Computed values

Within optB88-vdW, cubic Mg$_2$SiSe$_4$ (Fd-3m, no. 227) is found to have a longitudinal speed of sound in a polycrystal of 5.018 km/s, a transverse speed of sound in a polycrystal of 2.719 km/s and an elastic Debye temperature of 317.6 K.
Within r2SCAN, tetragonal GaAl$_2$N$_3$ (I-4m2, no. 119) (at 6 GPa) is found to have a volume of 10.5 Å³/atom.
Within PBEsol, trigonal ZrMn$_2$O$_6$ (P-31m, no. 162) (at 7.5 GPa) (remark: not the ground state) is found to have a magnetic moment of 0.67 μB/atom.
Within PET-OMAD-S (machine-learned potential), orthorhombic ordered ZnSe$_{0.5}$Te$_{0.5}$ (Pmmn, no. 59) (remark: without LO-TO splitting) is found to have a highest zone-center phonon of 162 cm-1.
orthorhombic strontium scandate (Ama2, no. 40) was studied in PBEsol, where its formation energy equals -3.22 eV/atom.
tetragonal ordered Sn$_{0.1}$Si$_{0.9}$ (I-4, no. 82) was studied in LDA, where its calculated smallest direct gap equals 1.095 eV.
Within HSEsol, orthorhombic Ba$_4$CuAg$_7$ (Fmm2, no. 42) is found to have a calculated band gap of 0.00 eV.
orthorhombic AgCu$_2$PS$_4$ (Pmn2$_1$, no. 31) (+1.6% uniaxial strain along [010]) was studied in GW (G0W0@HSE06), where its calculated smallest direct gap equals 2.524 eV.
trigonal Sn$_3$PtS$_4$Se$_4$ (P3m1, no. 156) was studied in r²SCAN+D3(BJ), where its volume equals 23.3 Å³/atom.
Within r2SCAN, tetragonal Hf$_5$Ta$_3$V$_4$ (I4mm, no. 107) is found to have a calculated band gap of 0.00 eV.
ZrNbN2 (Pmma) was studied in PBEsol, where its formation energy equals -1.56 eV/atom.
orthorhombic SrPbBrCl$_3$ (Pmm2, no. 25) was studied in LDA (VWN) (remark: doubtful: it includes the strain energy of another functional's geometry), where its energy of mixing from SrPbCl4 and SrPbBr4 in the P4/mmm structure equals 9.606 meV/atom.
Within LDA, L12 titanium trialuminide (Pm-3m, no. 221) is found to have a density of states within about 0.2 eV of the Fermi level of 0.578 states/eV per atom and a mean Fermi velocity of 5.253 10⁵ m/s.
Rb2Li2ThO4 (C2/m) was studied in r²SCAN+D3(BJ)-ATM, where its static dielectric constant equals 12.0.
Within PBEsol, rhombohedral Ba$_2$SrH$_3$O$_3$Br$_3$ (R3, no. 146) (+2% uniaxial strain along [11-20], other dimensions held) is found to have a lowest optical phonon at the zone centre (negative if imaginary) of 38.37 cm⁻¹, a mean electronic relative permittivity of 3.306 and a long-wavelength refractive index (mean over directions) of 1.818.
Within optB86b-vdW, rhombohedral ScSnSbTe$_4$ (R3m, no. 160) (+2% uniaxial strain along [0001]) is found to have a calculated band gap of 0.53 eV.
Within SevenNet-0 (machine-learned potential), rhombohedral vanadium diboride (R-3m, no. 166) (remark: without LO-TO splitting) is found to have a highest zone-center phonon of 981 cm-1.
Ba4Cu (Pm-3m) (on the lattice of Ba4Pt) was studied in r2SCAN, where its lowest optical phonon at the zone centre (negative if imaginary) equals 34.09 cm⁻¹.
Within r2SCAN, monoclinic CuAgAl$_2$Br$_8$ (C2, no. 5) is found to have a static dielectric constant of 4.8.
Within LDA, tetragonal Cr$_2$PtAu$_5$ (I4/mmm, no. 139) (remark: doubtful: it includes the strain energy of another functional's geometry) is found to have a formation energy of 0.15 eV/atom.
Within HSE06, rhombohedral Mg$_2$CdTeO$_6$ (R3, no. 146) is found to have a calculated band gap of 3.74 eV.
tetragonal La$_4$P$_3$Se (I4/mmm, no. 139) was studied in HSE06 (remark: doubtful: it includes the strain energy of another functional's geometry), where its formation energy equals -1.96 eV/atom.
Within r2SCAN, trigonal InAl$_2$P$_2$Sb (P3m1, no. 156) (+2.4% biaxial strain in the (0001) plane) is found to have an energy relative to the unstrained cell of 11.59 meV/atom and a mean in-plane stress, positive in tension of 3.057 GPa.
Mg2GeO4 (Fd-3m) was studied in PBEsol, where its volume equals 10.1 Å³/atom. Measurements on it find a volume of 10.01 Å³/atom (diffraction).